DFT results

PBE predicts that wolframite-type magnesium tungstate (space group P2/c, monoclinic) has an electronic permittivity of 4.33.

HSEsol predicts that tetragonal lead tungstate has an electronic permittivity of 4.45. In the lab, it shows an electronic permittivity of 4.3 (single crystal, in the basal plane, 293 K, infrared reflectivity oscillator fit).

HSE06 predicts that Ni3(BO3)2 (space group Pnnm) (on the r2SCAN+U structure) (remark: on the structure from r²SCAN+U) has an electronic permittivity of 3.61.

HSE06+D3 predicts that orthorhombic yttrium orthoferrite has an electronic permittivity of 4.97.

PBEsol predicts that β-cadmium diphosphide (space group P4₃2₁2, tetragonal) (r2SCAN-optimized structure) (remark: on the structure from r²SCAN) has an electronic permittivity of 10.2. Measurements on CdP2 (tetragonal) find an electronic permittivity of 8.1 (single crystal, in the basal plane, 300 K, infrared reflectivity oscillator fit).

r2SCAN predicts that LiBaF3 (space group Pm-3m) (on the r2SCAN+rVV10 structure) has an electronic permittivity of 2.52.

r2SCAN+rVV10 predicts that hexagonal cadmium selenide has an electronic permittivity of 6.42. Experimentally, it has an electronic permittivity of 6.1.

revPBE+D3 gives zinc-blende aluminum phosphide (space group F4̄3m, cubic) an electronic permittivity of 7.94. When it is measured, the electronic permittivity is 7.54.

revPBE+D3 gives seligmannite CuPbAsS₃ an electronic permittivity of 10.6.

PBEsol gives tausonite (strontium titanate) an electronic permittivity of 6.31. In the lab, it shows an electronic permittivity of 5.2 (perovskite).

r2SCAN0 gives α-cesium chloride (space group Pm3̄m, cubic) an electronic permittivity of 2.63. As measured, it has an electronic permittivity of 2.6.

r2SCANh gives monazite-type samarium phosphate an electronic permittivity of 3.20.

HSE06 gives orthorhombic lithium copper vanadate (r2SCAN-optimized structure) (remark: on the structure from r²SCAN) an electronic permittivity of 4.23.

HSE06 gives orthorhombic Y211 (space group Pnma, orthorhombic) (structure from r2SCAN with the rVV10 vdW correction) (remark: on the structure from r²SCAN+rVV10) an electronic permittivity of 4.19.

LDA predicts that cubic rubidium manganese fluoride has an electronic permittivity of 3.02. In the lab, RbMnF3 (Pm-3m) shows an electronic permittivity of 2.09 (single crystal, infrared reflectivity at room temperature).

HSE06+D3 gives BN (space group F-43m) an electronic permittivity of 4.38. Experimentally, BN (F-43m) has an electronic permittivity of 4.5 (zincblende).

PBE0 predicts that phenacite-type lithium molybdate has an electronic permittivity of 2.66.

r2SCANh gives CaF2 (space group Fm-3m) an electronic permittivity of 2.14. As measured, it has an electronic permittivity of 2.06.

PBEsol gives monoclinic GdCOB (space group Cm, monoclinic) (remark: on the crystal relaxed again in that) an electronic permittivity of 3.31.

HSE06+D3 predicts that KTP-type rubidium titanyl arsenate has an electronic permittivity of 3.32.

B3LYP predicts that thortveitite-type Mn2P2O7 (space group C2/m) has an electronic permittivity of 2.90.

PBEsol predicts that cubic sodium tungstate (space group Fd3̄m, cubic) has an electronic permittivity of 2.87.

HSEsol gives orthorhombic ZnEr₂BaO₅ (space group Pnma, orthorhombic) an electronic permittivity of 4.01.

r2SCAN predicts that triclinic silver dimolybdate (structure from r2SCAN with the rVV10 vdW correction) has an electronic permittivity of 5.70.

HSE06 gives orthorhombic perovskite terbium orthoferrite (geometry from r2SCAN with Grimme's D3 correction) (remark: on the structure from r²SCAN+D3) an electronic permittivity of 5.01. In experiments on it, the electronic permittivity is 4.79 (orthorhombic perovskite, single crystal, along b, 300 K, infrared reflectivity fit).

BLYP gives monoclinic ZrCa₃Si₂O₉ (space group P2₁/c, monoclinic) an electronic permittivity of 3.23.

BLYP predicts that åkermanite (dicalcium magnesium disilicate) has an electronic permittivity of 2.83.

B3LYP gives CaCuP2O7 (space group P21/c) an electronic permittivity of 2.81.

revPBE predicts that Bi2O2Se (space group I4/mmm) has an electronic permittivity of 12.6. Experiment gives it an electronic permittivity of 13.3 (single crystal, in the basal plane, infrared reflectivity fit).

r2SCAN with spin-orbit coupling, by independent particles and with the shift to HSE06's gap gives rock-salt BaO (space group Fm-3m) (on the r2SCAN structure) an electronic permittivity of 3.68. As measured, it has an electronic permittivity of 3.83.

PBE0 predicts that rock-salt cesium fluoride (space group Fm3̄m, cubic) has an electronic permittivity of 2.19. When CsF (Fm-3m) is measured, the electronic permittivity is 2.16 (293 K).

HSE06 predicts that fersmite (calcium metaniobate) has an electronic permittivity of 4.07.